Computed values

Experimentally, CoAl (Pm-3m) at ambient pressure has a = 2.86 Å. Experimentally, CoAl (B2, Pm-3m) at ambient pressure has a density of 6.14 g/cm³ (from lattice parameters). Within r²SCAN, B2 CoAl (No. 221) (at 5 gigapascals) is found to have a unit cell dimension a of 2.799 Å, a density of 6.507 g/cm³, a mean distance to the closest neighbouring atom of 2.424 Å, a shortest Al–neighbor distance in the first coordination shell of 2.424 Å, a distance from aluminum to the furthest atom in its first coordination sphere of 2.424 Å and a volumetric strain of -2.356 %. CdMn₃Te₄ (No. 164) was studied in optB86b-vdW, where its computed band-gap energy equals 0.00 eV. Within MACE-MPA-0+D3(BJ) (machine-learned potential), InAlO₃ (No. 160) (remark: without LO-TO splitting) is found to have a maximum zone-center phonon frequency (no LO-TO splitting) of 632 cm^-1. ordered Ga₀.₅Al₀.₅P (No. 8) was studied in r²SCAN (remark: doubtful: it includes the strain energy of another functional's geometry), where its E_f equals -0.62 eV/atom.